formula & symmetry & case & functional & remark & result & measured \\
\hline
Cs4CdNi3F12 & R-3m & (0001) biaxial strain, ε∥ = +3.6%, ε⊥ = 0 & PET-OMat-S+D3(BJ) (machine-learned potential) & - & energy relative to the unstrained cell 13.46 meV/atom; mean in-plane stress, positive in tension 3.232 GPa & - \\
MgZn3O4 & P3m1 & -3.6% biaxial strain in the (11-20) plane & DFT-PBEsol & - & strain normal to the (11-20) plane 4.362 % & - \\
hexagonal Na3Sb & P63/mmc & at 8 GPa & DFT (r2SCAN) & - & calculated smallest direct gap 1.732 eV & Na3Sb (α, P63/mmc) at ambient pressure: band gap = 1.1 eV \\
L11 PtCu & R-3m & - & DFT-PBEsol & - & mean Fermi velocity 7.506 10⁵ m/s & - \\
Y2TaNbO8 & P2 & - & DFT (r2SCAN) & - & formation energy -3.56 eV/atom & - \\
Sc2CO5 & Imm2 & - & PBE+D3(BJ) & - & electron effective mass 1.80 m_e & - \\
Tl2SiBrI5 & I4mm & - & DFT-PBE & - & volume 38.2 Å³/atom & - \\
MnPtNi6 & Pmm2 & - & DFT-PBEsol & - & volume 11.3 Å³/atom & - \\
SnGeSe4 & P21/c & +0.8% strain applied along the [010] axis & DFT (LDA) & - & volume 25.0 Å³/atom & - \\
MgHgSeTe & P3m1 & - & MACE-MPA-0 (machine-learned potential) & - & formation energy -0.60 eV/atom & - \\
thortveitite-type indium digermanate & C2/m & (010) biaxial strain, ε∥ = +3.6%, ε⊥ = 0 & DFT-PBE & doubtful & hole mass (harmonic mean over directions) 0.944 m_e & - \\
TiTaNbC3 & I4mm & - & DFT-PBE & - & volume 10.9 Å³/atom & - \\
1T-stannic selenide & P-3m1 & - & hybrid DFT (HSE06) & doubtful: the step to a band edge, which was taken from another method's bands, may not hold here & calculated smallest direct gap 1.131 eV & smallest direct gap = 1.97 eV (CdI2 type, single crystal, 77 K, allowed direct transitions, optical absorption edge) \\
molysite (FeCl3) & R-3 & +2% uniaxial strain along [11-20] & rVV10 & not the ground state & magnetic moment 1.25 μB/atom & - \\
RuFe3Si4 & R3 & (0001)-plane biaxial strain: +1% & hybrid DFT (HSE06) & doubtful: the step to a band edge, which was taken from another method's bands, may not hold here & calculated smallest direct gap 1.297 eV & - \\
H12CuGeN2O6 & P-1 & keeping the H12CuSnN2O6 lattice & rev-vdW-DF2 & - & hole mass (harmonic mean over directions) 2.903 m_e; largest spin moment on one atom 0.572 μB & - \\
LiAlPF & P63mc & - & DFT-PBEsol & - & formation energy -1.27 eV/atom & - \\
rhombohedral Ba2BiTaO6 & - & - & SevenNet-0+D3(BJ) (machine-learned potential) & - & energy relative to the Fm-3m structure -15.02 meV/atom & - \\
Ga2Al2SiO8 & Cm & +1.5% biaxial strain in the (001) plane, other dimensions held & DFT (LDA) & - & electron effective mass 0.35 m_e & - \\
Sn7ZnO8 & Cm & - & rev-vdW-DF2 & - & electron effective mass 0.55 m_e & - \\
SnSiGe2 & P31m & +1.5% biaxial strain in the (0001) plane & GFN1-xTB (tight binding) & - & energy relative to the unstrained cell 3.817 meV/atom; mean in-plane stress, positive in tension 1.641 GPa & - \\
BaMo6S8 & R-3 & -1.5% biaxial strain in the (0001) plane & DFT (r2SCAN) & - & density of states within about 0.4 eV of the Fermi level 0.466 states/eV per atom; energy relative to the unstrained cell 3.418 meV/atom; mean in-plane stress, positive in tension -1.887 GPa & - \\
Ca4Mn2Fe7O17 & P1 & - & DFT (r2SCAN) & - & magnetic moment 0.53 μB/atom & - \\
Au2ZnSnSe4 & I-42m & - & RPBE & - & calculated band gap 0.00 eV & - \\
ZrTiN2 & P4/mmm & (110) biaxial strain, ε∥ = +1%, ε⊥ = 0 & SevenNet-l3i5 (machine-learned potential) & - & energy relative to the unstrained cell 4.446 meV/atom; mean in-plane stress, positive in tension 6.268 GPa & - \\
Ga2AlN3 & P3m1 & +1% biaxial strain in the (11-20) plane & DFT-PBEsol & - & volume 11.2 Å³/atom & - \\
PbRuAs2 & R3m & at 4 GPa & PET-OMAD-S (machine-learned potential) & - & volume 23.4 Å³/atom & - \\
CsCl-type SiRu & Pm-3m & at 3 GPa & DFT-PBE & - & calculated band gap 0.00 eV & SiRu (P213) at ambient pressure: band gap = 0.26 eV (electrical transport) \\
ScLuAl2O6 & P-3m1 & - & PET-OMat-S (machine-learned potential) & without LO-TO splitting & highest zone-center phonon 785 cm-1 & - \\
Ge3SeTe2 & C2/m & - & SCAN & - & calculated smallest direct gap 0.199 eV & - \\
V2Ni2AgO8 & P21/c & - & DFT (r2SCAN) & - & magnetic moment 0.38 μB/atom & - \\
Co2GaAl & P4/mmm & +1% uniaxial strain along [110] & DFT-PBEsol & without LO-TO splitting & highest zone-center phonon 366 cm-1 & - \\